DFT results

Task: estimate the r2SCAN+D3(BJ)-ATM result for rhombohedral SnLa2MgO6 (R-3) ([0001] axis strained uniaxially by +2.4%) (remark: without LO-TO splitting).
Answer: top optical phonon 680 cm⁻¹
In experiments on unstrained SnLa2MgO6 (P21/c), the highest zone-centre phonon is 668.6 cm⁻¹ (powder, Raman).

Q: What does LDA give for orthorhombic Sc4As3Sb (Cmmm)?
A: The volume is 20.3 Å³ per atom.

Task: estimate the PBEsol result for orthorhombic Zr3HfC2N2 (Pmmm).
Answer: calculated band gap 0.00 eV

Q: What does PBEsol give for Mg6CuAg (I4/mmm)?
A: The lowest optical phonon at the zone centre (negative if imaginary) is 53.71 cm⁻¹.

Task: estimate the r2SCAN result for MgBeCd4Se2Te4 (C2) (-1% uniaxial strain along [010]).
Answer: volume 30.2 Å³ per atom

Q: What does vdW-DF-C09 give for BaTiP2S8 (P-3) (+1.5% biaxial strain in the (0001) plane)?
A: The calculated band gap is 0.75 eV.

Q: What does EAM (force field) give for tetragonal AlCuPt2 (P4mm)?
A: The volume is 14.3 Å³ per atom.

Task: estimate the optB86b-vdW result for rhombohedral Pb4SSe2Te (R3m) (+3% (11-20) biaxial strain, out-of-plane dimension fixed).
Answer: calculated band gap 0.66 eV

Q: What does rev-vdW-DF2 give for tetragonal AlPdMg5 (P4/mmm)?
A: The volume is 21.0 Å³ per atom.

Q: What does BEEF-vdW give for hexagonal NiHf6Sb2 (P-62m)?
A: The density of states within about 0.2 eV of the Fermi level is 0.589 states/eV per atom.

Q: What does rMS-RPBEl give for tetragonal Fe2WZr (P4/mmm)?
A: The energy of formation is -0.01 eV per atom.

Q: What does PBEsol give for monoclinic Ni3Ti2 (C2/m)?
A: The energy of formation is -0.39 eV per atom.

Task: estimate the r2SCAN+D3(BJ) result for cubic lutetium orthoniobate (F-43m).
Answer: lowest optical phonon at the zone centre (negative if imaginary) 36.71 cm⁻¹, mean electronic relative permittivity 2.265, long-wavelength refractive index (mean over directions) 1.505 and birefringence (extraordinary less ordinary index) 0.000

Task: estimate the PBEsol result for tetragonal InNi2Mg (P4/mmm).
Answer: volume 14.2 Å³ per atom

Task: estimate the r2SCAN result for cubic Rb2SCl6 (Fm-3m) ([111] axis strained by +1%, remaining dimensions unchanged).
Answer: lowest optical phonon at the zone centre (negative if imaginary) 50.73 cm⁻¹, mean electronic relative permittivity 3.416, long-wavelength refractive index (mean over directions) 1.848 and birefringence (extraordinary less ordinary index) -0.008

Task: estimate the HSE06 result for KNaTiWN4 (I-4).
Answer: calculated band gap 3.33 eV

Task: estimate the MS-B86bl result for TlPF6 (R-3) (remark: doubtful).
Answer: hole mass (harmonic mean over directions) 2.739 m_e

Q: What does r2SCAN+rVV10 give for tetragonal CuZrSi2 (P4/nmm) (at the lattice parameters of ZrCuGe2)?
A: The density of states within about 0.2 eV of the Fermi level is 0.399 states/eV per atom.

Q: What does PBEsol give for tetragonal Al3CuFe2 (P4/mmm) ([110] axis strained by +1.5%, remaining dimensions unchanged)?
A: The mean distance to the nearest neighbour is 2.453 Å, the shortest distance from Al to its first shell of neighbours is 2.415 Å and the longest distance from Al to its first shell of neighbours is 3.074 Å.

Task: estimate the LDA (VWN) result for tetragonal Pt2NbMn (P4/mmm).
Answer: net moment 0.48 μB per atom

Task: estimate the PBEsol result for Ti3Bi2 (R-3m) (remark: without LO-TO splitting).
Answer: top optical phonon 251 cm⁻¹

Task: estimate the rMGGAC result for trigonal SrGeSeO6 (P312) (remark: doubtful).
Answer: hole mass (harmonic mean over directions) 5.135 m_e

Q: What does rVV10 give for monoclinic PbTlFCl2 (P21/m)?
A: The mean electron mass is 0.56 electron masses.

Q: What does LDA give for cubic Al2RuRh (Fm-3m) (at the lattice parameters of RhCoAl2)?
A: The lowest optical phonon at the zone centre (negative if imaginary) is 252.0 cm⁻¹.